First-principles data

Calculations on β-plumbous oxide (space group Pbcm) (uniaxial strain ε = +2% along [010]) with rev-vdW-DF2 yield a calculated Eg (direct) of 2.242 eV. When unstrained PbO (P4/nmm) is measured, the smallest direct gap is 2.84 eV (300 K, optical absorption).
Calculations on monoclinic HfZrTiSe6 (space group Cm) with r²SCAN+D3(BJ) yield a calculated Eg (direct) of 0.391 eV.
With evGW@r²SCAN, we obtain for orthorhombic In6S2OSe6 (space group Imm2) a calculated Eg (direct) of 2.558 eV.
Calculations on rhombohedral Ge2O3H2 (space group R-3) with rev-vdW-DF2 yield a calculated Eg (direct) of 4.510 eV.
With evGW0@r²SCAN, we obtain for orthorhombic AgCNS (uniaxial strain ε = +2% along [001]) a calculated Eg (direct) of 4.004 eV.
With PBEsol+D3(BJ), we obtain for orthorhombic Bi2SO6 (space group Cmce) a calculated Eg (direct) of 1.240 eV.
Calculations on a free-standing 2D crystal of ScGeBiTe4 with GW (G0W0 from PBEsol) yield a calculated Eg (direct) of 1.425 eV.
Calculations on hexagonal ordered Hg0.5Zn0.5Se (space group P6_3mc) with hybrid DFT (HSE06) yield a calculated Eg (direct) of 0.471 eV.
Calculations on C14H18Br2N2Pd (space group P-1) (at 4 GPa) with B1WC yield a calculated Eg (direct) of 3.804 eV.
With DFT (LDA), we obtain for monoclinic C7H8Se (space group P2_1) a calculated Eg (direct) of 2.863 eV.
Calculations on a free-standing 2D crystal of lanthanum(III) iodide with EV93 yield a calculated Eg (direct) of 2.319 eV.
With HSE06@PBE, we obtain for Na4HgP2 (space group R-3m) (-0.75% uniaxial strain along [0001]) a calculated Eg (direct) of 1.858 eV.
Calculations on monoclinic Pb2Zr3O8 (space group C2/m) (+1.5% biaxial (010) strain at constant perpendicular cell length) with hybrid DFT (HSE06) yield a calculated Eg (direct) of 4.744 eV, an E_strain of 2.340 meV per atom and an average of the two in-plane principal stresses (tension taken as positive) of 1.842 GPa.
With TASK, we obtain for CaPtO3 (space group Cmcm) a calculated Eg (direct) of 1.806 eV.
With HSE06+D3, we obtain for hexagonal molybdenum(IV) selenide (space group P-6m2) (at a pressure of 2 GPa) a calculated Eg (direct) of 2.032 eV and a directionally averaged hole effective mass (harmonic mean) of 0.914 m0. In experiments on MoSe2 (P63/mmc), the hole mass is 0.6 m_e (monolayer, 80 K, micro-ARPES). In experiments on MoSe2 (P63/mmc) at ambient pressure, the smallest direct gap is 1.55 eV (single crystal, 300 K, A exciton transition energy, exciton binding not added, piezoreflectance).
Calculations on monoclinic TlInCl6 (space group C2) (-3.6% biaxial (001) strain at constant perpendicular cell length) with rSCAN yield a calculated Eg (direct) of 3.153 eV.
Calculations on orthorhombic MgLaScO4 (space group Aem2) with DFT (PBEsol) yield a calculated Eg (direct) of 3.552 eV.
Calculations on orthorhombic InB3N2As2 (space group Pmm2) with hybrid DFT (HSE06) yield a calculated Eg (direct) of 0.512 eV.
Calculations on tetragonal Cs2HfBr5I (space group I4mm) (under biaxial strain of +2% in the (110) plane) with LAK yield a calculated Eg (direct) of 3.344 eV.
With hybrid DFT (HSE06), we obtain for YScIn2N4 (space group R3m) (+3% biaxial strain in the (0001) plane) a calculated Eg (direct) of 1.911 eV.
Calculations on Cd3BeSSe3 (space group P3m1) with WC yield a calculated Eg (direct) of 0.731 eV.
With AM05, we obtain for KBaP (space group F-43m) (+1.2% biaxial strain in the (110) plane) a calculated Eg (direct) of 1.368 eV.
With N12-SX, we obtain for a free-standing 2D crystal of HfZrTi2Se8 (+1% in-plane uniaxial strain perpendicular to the shortest lattice vector) a calculated Eg (direct) of 0.629 eV.
With hybrid DFT (HSE06), we obtain for orthorhombic Na2PtS2 (space group Immm) (uniaxial strain ε = -0.8% along [010]) a calculated Eg (direct) of 2.712 eV, a directionally averaged hole effective mass (harmonic mean) of 1.036 m0, an E_strain of 0.403 meV per atom and a uniaxial stress (+ tensile, − compressive) of -0.635 GPa.
With hybrid DFT (HSE06), we obtain for rhombohedral InGa5B2P8 (space group R3m) (uniaxial strain ε = -0.8% along [0001]) a calculated Eg (direct) of 0.797 eV.
With HSE06+D3(BJ), we obtain for trigonal HfSn2S4Se2 (space group P-3m1) a calculated Eg (direct) of 2.041 eV and a median optical excitation energy of 5.833 eV.
Calculations on monoclinic Sr2BiSbO4BrCl (space group Pm) with HSE12s yield a calculated Eg (direct) of 4.798 eV.
Calculations on orthorhombic lead(II) carbonate (space group Pmmn) with DFT (LDA) yield a calculated Eg (direct) of 3.482 eV. In the lab, PbCO3 (Pnma) shows a band gap of 4.4 eV.
Calculations on triclinic ZnSnGePAs (space group P1) (under biaxial strain of -1% in the (001) plane) with HSE03+SOC yield a calculated Eg (direct) of 0.526 eV.
With HSE06+D3(BJ), we obtain for orthorhombic TeOI2 (space group Pmmn) a calculated Eg (direct) of 1.988 eV.
Calculations on C5Cl3MnO5Sn (space group P21/c) with HSEsol yield a calculated Eg (direct) of 4.645 eV.
With DD-r²SCANH, we obtain for C10H18 (space group P21/c) (at 1.5 GPa) a calculated Eg (direct) of 9.679 eV.